WC predicts that ordered Zn0.5Mg0.5 in P4/mmm (remark: without LO-TO splitting) has a highest zone-center phonon of 231 cm⁻¹.

DFT-r2SCAN gives CaO7V4 in C2/c a largest spin moment on one atom of 1.920 μB.

MACE-MPA-0 (machine-learned potential) predicts that AlCu2GaO4 in P-3m1 (+3.6% (10-10) biaxial strain, out-of-plane dimension fixed) has an energy relative to the unstrained cell of 32.64 meV/atom and a mean in-plane stress, positive in tension of 12.13 GPa.

PET-OMAD-S (machine-learned potential) gives AsCdCl3Mg2 in P4/mmm a shear modulus (Hill average) of 29.67 GPa, a Young's modulus (Hill average) of 75.26 GPa, an elastic constant C11 of 96.92 GPa, an elastic constant C12 of 22.76 GPa, an elastic constant C13 of 33.96 GPa and an elastic constant C33 of 116.9 GPa.

PBE+U gives F5Li2Mn in C2/c a lattice constant a of 10.15 Å, a lattice constant b of 5.007 Å, a lattice constant c of 7.521 Å and a β of the conventional cell of 111.9 °. In experiments on it, a = 10.016, b = 4.948, c = 7.408 Å (on the paper's own axes).

DFT-PBE predicts that CsLaSe6Ti2 in P-6m2 has a density of states within about 0.2 eV of the Fermi level of 0.362 states/eV per atom.

r2SCAN+D3(BJ) gives AsCuK2 in Cmcm (at p = 3 GPa) a hole mass (harmonic mean over directions) of 2.341 m_e.

DFT-PBE gives AlC4GaMn4 in C2/m (lattice parameters set to Mn4GaAlB4 values) a mean distance to the nearest neighbour of 1.870 Å and a mean distance from the C site to its 2 nearest neighbours of 1.643 Å.

DFT-PBE predicts that ordered W0.5Mo0.5B2 in P-3m1 ((0001) plane strained biaxially by +1.2%) has a density of states within about 0.4 eV of the Fermi level of 0.284 states/eV per atom.

DFT-r2SCAN gives a nanosheet of PbSe2SnTe (remark: doubtful: it includes the strain energy of another functional's geometry) a formation energy of -0.3 eV per atom.

WC gives H4ScZr in R-3m (lattice parameters set to ScTiH4 values) a density of states within about 0.2 eV of the Fermi level of 0.216 states/eV per atom.

GFN1-xTB (tight binding) predicts that SnSi2 in P6/mmm (remark: doubtful: it relaxed to a cell whose proportions differ from the given one's by over 8%) has a volume of 17 Å³ per atom.

AM05 gives CoFeNi2 in R-3m ((0001) plane strained biaxially by -1%) a volume of 10 Å³ per atom.

PBE+rVV10L predicts that 4H-CSi in P63mc ((11-20) plane strained biaxially by -0.8%) (remark: doubtful: the result may have an error that comes from the set-up or the analysis) has an electron effective mass of 0.35 electron masses. Measurements on unstrained CSi (4H, P63mc) find an electron mass of 0.36 m_e (conductivity).

PW91+SOC gives AuGa2 in Fm-3m a density of states within about 0.2 eV of the Fermi level of 0.334 states/eV per atom and a mean Fermi velocity of 10.55 10⁵ m/s.

HSE06@PBE gives Al2SeS in P-6m2 a calculated band gap of 1.9 eV.

rSCAN gives GaAlNBi in Pmm2 a calculated band gap of 0.0 eV.

MACE-MPA-0 (machine-learned potential) gives As2B5NP2 in R3m (remark: without LO-TO splitting) a highest zone-center phonon of 855 cm⁻¹.

PET-MAD-S 1.6 (machine-learned potential) gives AuF6Na2Sc in Fm-3m (remark: without LO-TO splitting) a highest zone-center phonon of 568 cm⁻¹.

MACE-MPA-0 (machine-learned potential) predicts that AlGa2InO6 in R3 (under uniaxial strain of +3% in the [0001] direction) has a volume of 11 Å³ per atom.

DFT-r2SCAN predicts that Cs2O in Pnma has an energy relative to the R-3m structure of 55.46 meV/atom.

SevenNet-l3i5 (machine-learned potential) predicts that AlAsN2 in P3m1 (remark: doubtful: it relaxed to a cell whose proportions differ from the given one's by over 8%) has a volume of 13 Å³ per atom.

DFT-PBEsol gives orthorhombic N2SiZn (under uniaxial strain of -1.5% in the [100] direction) a lowest optical phonon at the zone centre (negative if imaginary) of 141.8 cm⁻¹, a mean electronic relative permittivity of 5.158 and a long-wavelength refractive index (mean over directions) of 2.271. Experiment gives N2SiZn (Pna21) a refractive index of 2.18 (film, at 676.4 nm, in the basal plane, TM guided mode, assumed to be n_y).

HSE06@PBE gives Br6K2SnSr in P4/m (at p = 4 GPa) a calculated smallest direct gap of 2.004 eV.